Q: What does DFT (PBEsol) give for orthorhombic Co5 Ge6 Pd3 Sn2 Sr4 [Fmm2, orthorhombic]?
A: The volume per atom is 18.3 Å^3/atom.

Task: estimate the DFT (PBEsol) result for monoclinic Cu1 La4 O7 [C2/m, monoclinic] (+0.8% uniaxial strain along [100]).
Answer: volume per atom 14.8 Å^3/atom

Task: estimate the rVV10 result for triclinic C6H4F8N2O6 [P-1, triclinic] (-1% uniaxial strain along [100]).
Answer: volume per atom 10.4 Å^3/atom
In the lab, unstrained C6H4F8N2O6 (P-1) shows a volume of 11.69 Å³/atom (293 K, diffraction).

Q: What does MACE-MPA-0 (machine-learned potential) give for tetragonal Ba3 Co2 O6 [I4/mmm, tetragonal]?
A: The volume per atom is 16.0 Å^3/atom.

Task: estimate the DFT (r2SCAN) result for trigonal Ag1 Au1 In2 Ni1 [P3m1, trigonal] (-2% uniaxial strain along [11-20]).
Answer: volume per atom 19.0 Å^3/atom

Q: What does r2SCAN-L give for tetragonal Ge1 Te2 [P4_12_12, tetragonal]?
A: The volume per atom is 34.8 Å^3/atom.

Task: estimate the PET-OMat-S (machine-learned potential) result for tetragonal Ge2 Pt2 Y1 [I4/mmm, tetragonal].
Answer: volume per atom 18.9 Å^3/atom

Task: estimate the PET-OMat-S (machine-learned potential) result for triclinic B3 Rb1 S5 [P1, triclinic].
Answer: volume per atom 23.1 Å^3/atom